{"formula": "indium nitride", "xc": "LDA", "remark": "doubtful", "elastic constant C44 [GPa]": 45.59, "Poisson's ratio (Hill average)": 0.331, "Vickers hardness (empirical estimate) [GPa]": 7.769, "longitudinal speed of sound in a polycrystal [km/s]": 5.407, "transverse speed of sound in a polycrystal [km/s]": 2.721, "elastic Debye temperature [K]": 365.2, "experimental value": "Vickers hardness = 11.2 GPa, Debye temperature = 660 K (wurtzite, calorimetric, calorimetry); InN (P63mc): C44 = 55 GPa (film, grazing-incidence inelastic x-ray scattering)"}
{"formula": "lanthanum yttrium copper antimonide LaYCu2Sb4", "sg": "No. 99", "xc": "r²SCAN", "lattice constant a [Å]": 4.315, "lattice constant c [Å]": 10.31, "density [g/cm³]": 7.281, "mean distance to the nearest neighbour [Å]": 2.897, "shortest distance from Y to its first shell of neighbours [Å]": 3.198, "longest distance from Y to its first shell of neighbours [Å]": 3.303}
{"formula": "K2AgAlCl6", "sg": "Fm-3m", "xc": "HSE06", "calculated smallest direct gap [eV]": 3.700}
{"formula": "magnesium titanate", "sg": "No. 74", "xc": "CHGNet 0.3.0 (machine-learned potential)", "remark": "without LO-TO splitting", "top optical phonon [cm-1]": 678, "experimental value": "MgTiO3 (R-3): highest zone-centre phonon = 714 cm⁻¹ (powder, 293 K, Raman spectroscopy)"}
{"formula": "B-niobium pentoxide", "sg": "No. 15", "xc": "PBEsol", "hole mass (harmonic mean over directions) [m_e]": 4.088}
{"formula": "gallium vanadium telluride GaVTe4", "sg": "No. 10", "case": "uniaxially strained by -0.5% along [001]", "xc": "PW91", "net moment [μB/atom]": 0.00}
{"formula": "gallium aluminum antimonide GaAl2Sb3", "sg": "No. 119", "case": "uniaxially strained by -1% along [001]", "xc": "MACE-MPA-0 (machine-learned potential)", "volume [Å³/atom]": 29.8}
{"formula": "titanium tungsten arsenide TiWAs2", "sg": "No. 44", "case": "(010) in-plane biaxial strain of -0.5%", "xc": "PET-OMat-S (machine-learned potential)", "lowest optical phonon at the zone centre (negative if imaginary) [cm⁻¹]": 139.1}
{"formula": "indium vanadium selenide InVSe4", "sg": "No. 10", "xc": "PBE+D3(BJ)", "lattice constant a [Å]": 5.626, "lattice constant b [Å]": 3.489, "lattice constant c [Å]": 6.750, "density [g/cm³]": 6.046, "mean distance to the nearest neighbour [Å]": 2.527, "β of the conventional cell [°]": 93.41}
{"formula": "B1 potassium bromide", "xc": "PBEsol+D3(BJ)", "mean electron mass [m_e]": 0.37, "experimental value": "electron mass = 0.7 m_e (polaron, cyclotron resonance)"}
{"formula": "platinum cobalt silicide PtCo3Si4", "sg": "No. 146", "xc": "PBEsol", "energy of formation [eV/atom]": -0.62}
{"formula": "ordered Ti2In0.5Al0.5C", "sg": "No. 187", "case": "(0001) in-plane biaxial strain of -1.5%", "xc": "PBE", "volume [Å³/atom]": 14.2}
{"formula": "hexagonal close-packed zinc", "xc": "vdW-DF2", "volume [Å³/atom]": 15.7, "experimental value": "volume = 15.21 Å³/atom (diffraction)"}
{"formula": "Fe2Co4SbSi", "sg": "R-3m", "xc": "MACE-MPA-0 (machine-learned potential)", "elastic constant C44 [GPa]": 56.94, "Poisson's ratio (Hill average)": 0.356, "longitudinal speed of sound in a polycrystal [km/s]": 5.810, "transverse speed of sound in a polycrystal [km/s]": 2.746, "elastic Debye temperature [K]": 400.4}
{"formula": "ordered Cd0.5Hg0.5Se", "sg": "No. 8", "xc": "r²SCANh", "calculated smallest direct gap [eV]": 0.578}
{"formula": "copper diselenite", "sg": "No. 15", "case": "(010) in-plane biaxial strain of -0.75%", "xc": "rev-vdW-DF2", "remark": "not the ground state; doubtful: the smearing may have much effect on the result", "net moment [μB/atom]": 0.12}
{"formula": "manganese metagermanate", "sg": "No. 161", "case": "(0001) in-plane biaxial strain of -2.4%", "xc": "RPBE", "net moment [μB/atom]": 0.00}
{"formula": "Ga4Al3As6Sb", "sg": "I-4m2", "xc": "r²SCAN", "hole mass (harmonic mean over directions) [m_e]": 0.192}
{"formula": "sodium silicide", "sg": "No. 15", "case": "(001) in-plane biaxial strain of +0.8%", "xc": "SevenNet-l3i5+D3(BJ) (machine-learned potential)", "energy relative to the unstrained cell [meV/atom]": 0.335, "mean in-plane stress, positive in tension [GPa]": 0.302}
{"formula": "strontium indium germanide SrInGe", "sg": "No. 62", "xc": "PBEsol", "energy of formation [eV/atom]": -0.50}
{"formula": "SnGe8Si", "sg": "Cm", "xc": "PBEsol", "remark": "without LO-TO splitting", "top optical phonon [cm-1]": 375}
{"formula": "scandium gallium aluminum oxide ScGaAl2O6", "sg": "No. 146", "xc": "PBE", "remark": "without LO-TO splitting", "top optical phonon [cm-1]": 668}
{"formula": "In5PSb4", "sg": "R3m", "xc": "PBE", "lattice constant a [Å]": 4.600, "lattice constant c [Å]": 56.36, "density [g/cm³]": 5.269, "mean distance to the nearest neighbour [Å]": 2.781}
{"formula": "SnSi2Ge3", "sg": "No. 119", "xc": "WC", "remark": "doubtful: the gap is so narrow that the bands may be crossed or inverted", "calculated smallest direct gap [eV]": 0.075}